DFT results

We ran RPBE on Li<sub>2</sub>GeO<sub>3</sub> (Cmc2<sub>1</sub>, #36) and found that its calculated E<sub>gap</sub> is 3.6 eV. In the lab, Li2GeO3 (Cmc21) shows an optical gap of 6.0 eV. We ran HSE06 with spin-orbit coupling on Ba5(BO3)3F (Pnma) (on the r2SCAN structure) and found that its calculated E<sub>gap</sub> is 5.7 eV. Experimentally, Ba5(BO3)3F (Pnma) has an optical gap of 5.42 eV (orthorhombic, Sr5(BO3)3F type, single crystal, 80 K, optical absorption). We ran r2SCANh on wurtzite MgTe (P63mc) and found that its calculated E<sub>gap</sub> is 3.6 eV. Experiment gives MgTe (P63mc) a band gap of 3.49 eV (β, wurtzite, direct). When In<sub>2</sub>Ag<sub>2</sub>GeSe<sub>6</sub> (Cc, #9) (on the r2SCAN+rVV10 structure) is calculated with DD-RSH-CAM with spin-orbit coupling, the calculated E<sub>gap</sub> is 1.7 eV. As measured, it has an optical gap of 1.59 eV (single crystal, 200 K). When apatite Ca<sub>5</sub>P<sub>3</sub>O<sub>12</sub>F is calculated with vdW-DF2, the calculated E<sub>gap</sub> is 5.3 eV. When chernovite (YAsO<sub>4</sub>) is calculated with RPBE, the calculated E<sub>gap</sub> is 3.8 eV. When Cr<sub>2</sub>S<sub>3</sub>O<sub>12</sub> (R-3, #148) is calculated with r2SCAN0, the calculated E<sub>gap</sub> is 6.4 eV. We ran r2SCAN on CoPS<sub>3</sub> (C2/m, #12) and found that its calculated E<sub>gap</sub> is 0.9 eV.